Computed values

1. Fe$_{6}$NO (R-3): SevenNet-l3i5 (machine-learned potential) bulk modulus B 382 GPa
2. γ''-NbNi$_{3}$ (I4/mmm), -0.75% biaxial strain in the (001) plane: AM05 density of states N(E) averaged over approximately E$_{F}$ ± 0.2 eV 0.413 states/eV per atom, mean magnitude of the group velocity on the Fermi surface 4.050 10⁵ m/s
3. NiRhPdGa (F-43m), +2% biaxial strain in the (001) plane: DFT (LDA) density of states N(E) averaged over approximately E$_{F}$ ± 0.2 eV 1.183 states/eV per atom, mean magnitude of the group velocity on the Fermi surface 1.670 10⁵ m/s, near-E$_{F}$ spin polarization -50.39 %, max. atomic spin moment m$_{s}$ 0.470 μ_B, ΔE vs. the undeformed cell 3.564 meV/atom, average in-plane stress (tensile positive) 2.386 GPa
4. Ti3Ru2In3 (P-62m): MACE-MPA-0 (machine-learned potential) E$_{f}$ -0.34 eV/atom
5. CuAlOSe (P4/nmm): r2SCAN+rVV10 density of states N(E) averaged over approximately E$_{F}$ ± 0.2 eV 0.201 states/eV per atom
6. CClN (Pmmn): r2SCANh calculated bandgap 7.21 eV
7. Pb$_{2}$W$_{2}$S$_{3}$Se$_{5}$ (P3m1): rev-vdW-DF2 density of states N(E) averaged over approximately E$_{F}$ ± 0.4 eV 0.696 states/eV per atom
8. rhombohedral phosphorus: r2SCAN+D3(BJ) lattice parameter a 3.439 Å, c 9.045 Å, crystal density 3.330 g/cm³, average nearest-neighbour interatomic distance 2.287 Å, minimum distance from P to its nearest neighbors 2.287 Å, maximum distance from P to its first-shell neighbors 2.287 Å [measured: P (white, I-43m): density 1.823 g/cm³ (given as relative density)]
9. Fe$_{3}$CoPtNi$_{5}$ (Pm): BEEF-vdW net magnetic moment μ 1.33 μB/atom
10. NbWPt$_{2}$Te$_{8}$ (Pmm2): r2SCAN+rVV10 volume per atom 26.2 Å³ per atom
11. Fe$_{2}$PdPtTe$_{8}$ (C2/m), -1% biaxial strain in the (001) plane: DFT-r2SCAN (remark: doubtful) ΔE vs. the undeformed cell 0.924 meV/atom, average in-plane stress (tensile positive) -0.609 GPa
12. α-B2O3 (P3121), +1.5% uniaxial strain along [0001]: DFT-r2SCAN effective mass of electrons 1.57 m0
13. zirconium tin carbide MAX phase (P6$_{3}$/mmc): DFT-PBEsol bulk modulus B 140 GPa
14. ordered Sc$_{0.6}$In$_{0.4}$N (Immm), +3% biaxial strain in the (100) plane: PET-MAD-S 1.6 (machine-learned potential) ΔE vs. the undeformed cell 27.22 meV/atom, average in-plane stress (tensile positive) 11.76 GPa
15. RbAu$_{2}$PSe$_{4}$ (I222): DFT-PBEsol effective mass of electrons 0.64 m0
16. NaInSe$_{2}$ (I-42d): PET-MAD-S 1.6+D3(BJ) (machine-learned potential) stiffness matrix element C11 51.90 GPa, stiffness matrix element C12 25.70 GPa, stiffness matrix element C13 26.93 GPa, stiffness matrix element C33 22.19 GPa, stiffness matrix element C44 11.88 GPa
17. Fe$_{2}$Au$_{5}$Si (Pbam): DFT-PBEsol (remark: not the ground state) polycrystalline longitudinal elastic wave velocity v$_{l}$ 3.516 km s⁻¹, isotropic aggregate V$_{S}$ 1.160 km s⁻¹, elastic Debye temperature θ$_{D}$ 157.7 K
18. vanadium(III) sulfide (V$_{2}$S$_{3}$) (R-3c): MACE-MPA-0 (machine-learned potential) volume per atom 16.0 Å³ per atom
19. dinickel germanide (Ni$_{2}$Ge) (P6$_{3}$/mmc): vdW-DF-C09 density of states N(E) averaged over approximately E$_{F}$ ± 0.2 eV 0.625 states/eV per atom
20. PdNi$_{2}$Si$_{4}$ (R-3m): DFT-PBEsol E$_{f}$ -0.51 eV/atom
21. Ta$_{4}$CoP (P4/mcc): PET-OMat-S (machine-learned potential) E$_{f}$ -0.48 eV/atom
22. YbMnSb$_{2}$ (P4/nmm), spins up-down-up-down: DFT-PBEsol (remark: 4f moments left out) density of states N(E) averaged over approximately E$_{F}$ ± 0.4 eV 0.703 states/eV per atom, max. atomic spin moment m$_{s}$ 3.120 μ_B [measured: YbMnSb2 (orthorhombic Pnma): ordered moment 3.17 μB (single crystal, for Mn, single-crystal neutron diffraction)]
23. orthorhombic perovskite potassium niobate, +3% shear strain between [001] and [100]: mBJ (remark: doubtful: the cells may differ in a second way, such as a distortion that only some of them made, so their differences needn't come from the stated change) calculated lowest direct bandgap 3.937 eV
24. HfZrGe$_{2}$O$_{8}$ (P-42m): DFT-r2SCAN effective mass of electrons 0.29 m0
25. ScOI (C2/m), -2% biaxial strain in the (100) plane: r2SCAN+D3(BJ) directional harmonic mean hole mass ⟨1/m$_{h}$*⟩⁻¹ 0.668 m0, ΔE vs. the undeformed cell 9.285 meV/atom, average in-plane stress (tensile positive) -3.460 GPa
26. CrRh$_{5}$ (P4/mmm), +2.4% uniaxial strain along [100]: DFT-PBEsol volume per atom 13.3 Å³ per atom
27. Rb3TcH6 (Fm-3m): AM05 bulk modulus B 22 GPa
28. Co$_{2}$PtNi$_{3}$ (P3m1), -3.6% biaxial strain in the (0001) plane, other dimensions held: DFT-PBEsol (remark: doubtful) E$_{MAE}$ (easy axis > 0) 0.268 meV/atom, magnetocrystalline anisotropy energy density (positive for an easy axis) 4.035 MJ/m³
29. Pt$_{2}$Al (Pmma), -3% biaxial strain in the (100) plane: DFT-r2SCAN density of states N(E) averaged over approximately E$_{F}$ ± 0.4 eV 0.237 states/eV per atom, ΔE vs. the undeformed cell 33.35 meV/atom, average in-plane stress (tensile positive) -12.24 GPa
30. Ti$_{6}$Sn$_{2}$As (P-62m): DFT-r2SCAN E$_{f}$ -0.58 eV/atom
31. SrPbIn$_{2}$Al$_{2}$Te$_{8}$ (P422): DFT-PBEsol stiffness matrix element C13 14.91 GPa, stiffness matrix element C33 65.15 GPa, stiffness matrix element C44 14.96 GPa, Poisson's ratio (Voigt–Reuss–Hill average) 0.261, polycrystalline longitudinal elastic wave velocity v$_{l}$ 2.900 km s⁻¹, isotropic aggregate V$_{S}$ 1.649 km s⁻¹
32. Pt3Pd2In (Fddd): DFT (LDA) density of states N(E) averaged over approximately E$_{F}$ ± 0.4 eV 0.852 states/eV per atom